RhLi7 in Fm-3m, +1.12% shear strain between [001] and [110]; HSE06 hybrid DFT; DOS near E_F (about ±0.2 eV): 0.321 states/eV per atom; E_strained − E_unstrained: -0.196 meV/atom; shearing stress (τ): 0.211 GPa
YbAg2P2 in P-3m1; WC; DOS near E_F (about ±0.2 eV): 0.900 states/eV per atom
In5N2Sb3 in Imm2, at 3 GPa; optB88-vdW; DOS near E_F (about ±0.2 eV): 0.258 states/eV per atom
Al2B2P3N in P3m1; OFR2; DOS near E_F (about ±0.2 eV): 0.035 states/eV per atom
IrO2 in P42/mnm; HSE06 hybrid DFT; DOS near E_F (about ±0.2 eV): 0.386 states/eV per atom
NbRuCo2 in I4/mmm; DFT (PBEsol); DOS near E_F (about ±0.2 eV): 0.841 states/eV per atom; average band velocity magnitude at E_F: 3.090 10⁵ m/s
L10 NiFe in P4/mmm, +2.25% shear strain between [001] and [110]; DFT (PBEsol); DOS near E_F (about ±0.2 eV): 0.638 states/eV per atom; average band velocity magnitude at E_F: 4.482 10⁵ m/s; spin polarization around the Fermi energy: -29.84 %; maximum site-projected spin moment: 2.522 μB; E_strained − E_unstrained: 2.411 meV/atom; shearing stress (τ): 3.198 GPa [measured: unstrained NiFe (alloy, Fm-3m): ordered moment = 2.6 μB (for Fe, neutron diffuse scattering)]
AuSn4InSb4 in P2; WC; DOS near E_F (about ±0.2 eV): 0.501 states/eV per atom
MoMnGe in P-62m; DFT-LDA; DOS near E_F (about ±0.2 eV): 0.719 states/eV per atom; spin polarization around the Fermi energy: 16.37 %; maximum site-projected spin moment: 1.400 μB
NbIr2Al6 in Fmmm; mBEEF; DOS near E_F (about ±0.2 eV): 0.534 states/eV per atom
Zr2SC in P63/mmc, on the lattice of Nb2SC; DFT (PBEsol); DOS near E_F (about ±0.2 eV): 0.168 states/eV per atom
WAu4 in I4/mmm; PBEsol+SOC (remark: doubtful); DOS near E_F (about ±0.2 eV): 0.516 states/eV per atom
ZrSnS2Te2 in P-3m1; rev-vdW-DF2 (remark: doubtful); DOS near E_F (about ±0.2 eV): 0.488 states/eV per atom
UAgSb2 in P4/nmm; HISS; DOS near E_F (about ±0.2 eV): 0.338 states/eV per atom; spin polarization around the Fermi energy: 46.28 %; maximum site-projected spin moment: 2.139 μB
Mg3Sc2Co2 in C2/m, -1.6% uniaxial strain along [001]; vdW-DF; DOS near E_F (about ±0.2 eV): 0.691 states/eV per atom
Rh5Ni in Cmmm; HSEsol; DOS near E_F (about ±0.2 eV): 1.096 states/eV per atom